{"formula": "SrTlF3", "sg": "P4/nmm, tetragonal", "xc": "HSE06", "calculated VBM–CBM gap [eV]": 4.9}
{"formula": "lithium molybdate (Li2MoO4)", "sg": "C2/c, monoclinic", "xc": "r2SCAN", "shear modulus of elasticity [GPa]": 13.1, "elastic modulus (E) [GPa]": 31}
{"formula": "lithium nickel oxide (LiNiO2)", "sg": "Imma, orthorhombic", "xc": "r2SCAN", "theoretical density [g/cm3]": 4.88, "cohesive energy [eV/atom]": 4.52, "experimental value": "LiNiO2 (R-3m): density = 4.8 g/cm³"}
{"formula": "strontium metatantalate (SrTa2O6)", "sg": "P4/mmm, tetragonal", "xc": "HSE06", "V/N [Å³ per atom]": 14, "experimental value": "SrTa2O6 (Pnma): volume = 13.12 Å³/atom (diffraction)"}
{"formula": "half-Heusler CaLiAs", "case": "start: HSE06", "xc": "derived from G0W0@HSE06", "ΔE_g (G₀W₀ − HSE06) [eV]": 0.66}
{"formula": "CaLaTe2", "sg": "Pmmn", "xc": "PBE", "heat of formation [eV/atom]": -1.6}
{"formula": "bismuth oxide bromide (BiOBr)", "sg": "R-3m, rhombohedral", "case": "no spin", "xc": "PBE", "heat of formation [eV/atom]": -1.0, "experimental value": "BiOBr (P4/nmm): formation enthalpy = -297 kJ/mol, or -1.03 eV/atom"}
{"formula": "RuMnLa2O6", "sg": "P21/c, monoclinic", "xc": "r2SCAN+U", "theoretical density [g/cm3]": 6.90, "energy relative to competing phases [meV atom⁻¹]": 5}
{"formula": "Ca2ScVO6", "sg": "P21/c", "xc": "r2SCAN", "V/N [Å³ per atom]": 11}
{"formula": "Mn3SrCsAs3", "sg": "P4/nmm, tetragonal", "xc": "r2SCAN+rVV10", "maximum local magnetic moment [μ_B]": 3.91, "saturation magnetisation μ_0M_s [T]": 0.00, "ferromagnetic stabilization energy relative to the lowest competing magnetic order [meV per magnetic atom]": -426}
{"formula": "Hf5Sc2O13", "sg": "C2/m, monoclinic", "xc": "PBE", "theoretical density [g/cm3]": 6.99, "energy relative to competing phases [meV atom⁻¹]": 47, "cohesive energy [eV/atom]": 7.49}
{"formula": "Na3B3OBr", "sg": "I4/mmm, tetragonal", "xc": "r2SCAN+rVV10", "heat of formation [eV/atom]": -1.0}